Nb<sub>3</sub>Au (Pm-3n), +3% equibiaxial strain in (111)
functional: PET-OMat-S (machine-learned potential)
mean atomic volume: 18 Å³/atom
measured: unstrained Nb3Au (Pm-3n): volume = 17.66 Å³/atom (diffraction)

ordered GaP<sub>0.75</sub>As<sub>0.25</sub> (P3m1), +1% equibiaxial strain in (11-20)
functional: GFN1-xTB (tight binding)
mean atomic volume: 23 Å³/atom

chromium(II) selenide (CrSe) (P6<sub>3</sub>/mmc)
functional: GGA-PBEsol
remark: not the ground state
mean atomic volume: 17 Å³/atom
measured: volume = 17.69 Å³/atom (diffraction)

Ti<sub>2</sub>Pt<sub>2</sub>NiCuAl<sub>2</sub> (P-4m2), -1% uniaxial strain parallel to [001]
functional: HSE
mean atomic volume: 14 Å³/atom

TiSiC<sub>2</sub> (P6<sub>3</sub>mc), -1.5% equibiaxial strain in (10-10)
functional: MACE-MPA-0 (machine-learned potential)
mean atomic volume: 11 Å³/atom

Li<sub>3</sub>YSc<sub>2</sub>S<sub>3</sub>Te<sub>3</sub> (P31m), +1.6% equibiaxial strain in (10-10)
functional: GGA-PBEsol
mean atomic volume: 25 Å³/atom

Co<sub>3</sub>PtSi<sub>8</sub> (Pm-3m)
functional: AM05
mean atomic volume: 13 Å³/atom

Nb<sub>6</sub>C<sub>2</sub>ON<sub>3</sub> (Cm), -2.4% equibiaxial strain in (001)
functional: HSE
mean atomic volume: 11 Å³/atom